* Ru2RhPt (I4/mmm, no. 139): SevenNet-l3i5 (machine-learned potential) Hill-averaged shear modulus GH 90.42 GPa, Young's modulus (Voigt–Reuss–Hill average) 244.9 GPa, elastic tensor component C11 354.8 GPa, elastic tensor component C12 254.7 GPa, elastic tensor component C13 229.8 GPa, elastic tensor component C33 383.5 GPa
* rock-salt ZrN (Fm-3m), -2.25% biaxial strain in the (001) plane, other dimensions held: PET-OMat-S (machine-learned potential) softest optical mode frequency at q = 0 (negative if unstable) 464.1 1/cm
* Al, +0.5% (110) biaxial strain: RPBE (remark: doubtful: the k-mesh, or the interpolation on it, may be too coarse) cell volume per atom 16.7 A^3/atom [observed: unstrained Al (Fm-3m): volume 16.41 Å³/atom (diffraction)]
* antifluorite Mg2Ge: DFT (LDA) (remark: without LO-TO splitting) highest optical phonon frequency at Γ 258 1/cm
* 3C-SiC (F-43m), at 3 GPa: DFT-PBEsol lattice constant a 4.340 Å, D_calc 3.258 g/cm³, mean NN distance 1.879 Å, minimum distance from Si to its nearest neighbors 1.879 Å, longest Si–X distance (X = first-shell neighbor) 1.879 Å, volumetric strain -1.314 % [observed: SiC (zincblende, F-43m) at ambient pressure: a = 4.37 Å; SiC (β, face-centered cubic, F-43m) at ambient pressure: density 3.22 g/cm³ (X-ray density)]
* WC-type MoC: DFT-PBEsol electrical resistivity at 300 K 7.6 uOhm cm [observed: MoC (hexagonal): resistivity 50 μΩ cm]
* GeSi7 (P-4m2): DFT-PBE calculated smallest valence-to-conduction band gap at the same k-point 0.887 eV
* Rb2SiF6 (Fm-3m, no. 225): PET-MAD-S 1.6 (machine-learned potential) cell volume per atom 16.5 A^3/atom
* Ni3Sn2P2 (R-3m): DFT-PBEsol elastic tensor component C33 189.4 GPa, elastic tensor component C44 51.42 GPa, νH 0.341, speed of sound (longitudinal, polycrystalline) 4.825 km/s, aggregate shear-wave velocity VS 2.373 km/s, Debye temperature from elastic constants 320.7 K
* MgZnO2 (R3m), -0.75% biaxial strain in the (0001) plane: DFT-PBEsol bulk elastic modulus 138 GPa
* Li2O (Fm-3m, no. 225), +2% (001) biaxial strain: DFT (LDA) electron effective mass m* 0.50 m_e
* B6O (R-3m), -1% biaxial strain in the (0001) plane: HSE06@PBE calculated smallest valence-to-conduction band gap at the same k-point 2.880 eV
* Ir2CuAl (P4/mmm, no. 123): PET-OMAD-S (machine-learned potential) elastic tensor component C44 141.1 GPa, νH 0.311, speed of sound (longitudinal, polycrystalline) 4.901 km/s, aggregate shear-wave velocity VS 2.566 km/s, Debye temperature from elastic constants 363.6 K
* D022 VAl3: MACE-MPA-0 (machine-learned potential) softest optical mode frequency at q = 0 (negative if unstable) 197.7 1/cm
* CaO, +1.5% [001] uniaxial strain: DFT-PBE cell volume per atom 14.4 A^3/atom [observed: unstrained CaO (Fm-3m): volume 13.97 Å³/atom (293 K, diffraction)]
* NaNCO (R3m, no. 160), +1.5% (0001) biaxial strain, out-of-plane dimension fixed: DFT-PBEsol harmonic average of the effective mass of holes over crystal directions 2.531 m_e, energy relative to the unstrained structure 0.527 meV per atom, half-trace of the in-plane stress tensor (compression negative) 0.665 GPa
* TaMo (P4/nmm, no. 129): PET-OMAD-S (machine-learned potential) elastic tensor component C44 60.43 GPa, νH 0.356, speed of sound (longitudinal, polycrystalline) 4.689 km/s, aggregate shear-wave velocity VS 2.219 km/s, Debye temperature from elastic constants 292.5 K
* ZnSiN2 (R3m), +0.75% biaxial strain in the (0001) plane: vdW-DF calculated band gap 0.59 eV
* LaB6 (Pm-3m, no. 221), +2% [001] uniaxial strain: SevenNet-0 (machine-learned potential) cell volume per atom 10.4 A^3/atom [observed: unstrained LaB6 (Pm-3m): volume 10.26 Å³/atom (diffraction)]
* HfPtSi (F-43m), +1.2% biaxial strain in the (001) plane: HSE06@PBE calculated band gap 1.41 eV
* rock-salt SrS (Fm-3m), +0.5% uniaxial strain along [001]: DFT-PBEsol harmonic average of the effective mass of holes over crystal directions 0.503 m_e, Hill-averaged shear modulus GH 34.38 GPa, Young's modulus (Voigt–Reuss–Hill average) 84.65 GPa, energy relative to the unstrained structure 0.225 meV per atom, longitudinal stress in uniaxial tension (+) or compression (−) 0.574 GPa
* CuRu3Al2 (P-3m1): DFT-PBEsol calculated band gap 0.00 eV
* Sr2CaNSb (P4/mmm, no. 123): PET-OMAD-S (machine-learned potential) cell volume per atom 25.4 A^3/atom
* Hf2ZrCN2 (P3m1, no. 156): DFT-r2SCAN elastic tensor component C33 460.3 GPa, elastic tensor component C44 193.0 GPa, direction-averaged Drude plasma frequency 6.598 eV, intraband plasma energy for polarisation parallel to the basal plane 6.882 eV, unscreened plasma frequency along c 5.992 eV, (ρλ)_avg over directions 10.08 10⁻¹⁶ Ω m²